1. Ca₂HfTiO₆ [No. 87], [100] axis strained uniaxially by +2.4%: RS-DDH calculated lowest direct band-gap energy E_dir 4.732 eV
2. Al4CN2Se [I-42m]: B3LYP calculated lowest direct band-gap energy E_dir 2.035 eV
3. KSrBi [P4/nmm]: DFT-HSE06 calculated lowest direct band-gap energy E_dir 1.231 eV, hole effective mass mh* harmonically averaged over directions 2.856 m₀, median ħω of optical transitions 3.558 eV
4. HfSe₃ [No. 11], (001) plane strained biaxially by -3%, remaining dimensions unchanged: TASK calculated lowest direct band-gap energy E_dir 0.612 eV
5. Au₂MgSiSeTe₃ [No. 1]: TPSSh calculated lowest direct band-gap energy E_dir 1.669 eV
6. Al₃SiCP₂N [No. 6]: DFT-r2SCAN calculated lowest direct band-gap energy E_dir 0.976 eV
7. NbOBrI₂ [No. 12], under biaxial strain of +1% in the (010) plane: mBEEF calculated lowest direct band-gap energy E_dir 0.985 eV
8. RaAgSF [No. 129], +3% axial strain along [001] at fixed cross-section: DFT-r2SCAN calculated lowest direct band-gap energy E_dir 1.582 eV
9. Sc₂H₂FBr₃ [No. 156], applied [112̄0]–[0001] shear of +4.5%: M06-SX calculated lowest direct band-gap energy E_dir 4.573 eV
10. Li₂SnO₃ [No. 36]: DFT-r2SCAN calculated lowest direct band-gap energy E_dir 2.675 eV
11. PbCN₂ [No. 194]: vdW-DF3-opt1 calculated lowest direct band-gap energy E_dir 1.962 eV
12. ScCuSSe [No. 12]: DFT-HSE06 calculated lowest direct band-gap energy E_dir 1.862 eV
13. MgCd₃SeSTe₂ [No. 8]: DFT-HSE06 calculated lowest direct band-gap energy E_dir 1.721 eV
14. AgCNSe [No. 58], under biaxial strain of +2.4% in the (010) plane: DFT-PBEsol calculated lowest direct band-gap energy E_dir 1.722 eV
15. Sn₂Te₃ [No. 1], under biaxial strain of +1% in the (001) plane: DFT-HSE06 calculated lowest direct band-gap energy E_dir 1.035 eV, strain energy 0.664 meV atom⁻¹, mean in-plane stress σ∥ (positive = tensile) 0.289 GPa
16. KRhSe2 [R-3m], -2% uniaxial strain along [0001]: DFT-HSE06 calculated lowest direct band-gap energy E_dir 1.931 eV, strain energy 1.835 meV atom⁻¹, tension-positive uniaxial stress -1.248 GPa
17. SrTiV₂O₈ [No. 164], (112̄0) plane strained biaxially by +3.6%, remaining dimensions unchanged: GLLB-SC calculated lowest direct band-gap energy E_dir 4.135 eV
18. δ-K₃AlF₆, under biaxial strain of -1% in the (001) plane: evGW@r2SCAN calculated lowest direct band-gap energy E_dir 11.94 eV
19. C₃HITe₃ [No. 14], at 4 GPa: DFT (LDA) calculated lowest direct band-gap energy E_dir 0.887 eV
20. AgHg₂InS₄ [No. 31]: DFT-r2SCAN calculated lowest direct band-gap energy E_dir 0.367 eV
21. In₄Ga₃AlAs₈ [No. 115]: r2SCAN+rVV10 calculated lowest direct band-gap energy E_dir 0.475 eV
22. NaCdF₃ [No. 161], [112̄0] axis strained uniaxially by +2%: DD-PBE0 calculated lowest direct band-gap energy E_dir 8.297 eV, median ħω of optical transitions 18.03 eV
23. K₂PbSnGeTe₄ [No. 8]: CAM-B3LYP calculated lowest direct band-gap energy E_dir 4.020 eV, median ħω of optical transitions 6.592 eV
24. low quartz (SiO₂), applied [112̄0]–[0001] shear of +3.6%: DFT-r2SCAN calculated lowest direct band-gap energy E_dir 6.854 eV; vs lab value: unstrained SiO2 (P42/mnm): optical gap 8.75 eV (single crystal, 290 K, optical absorption threshold)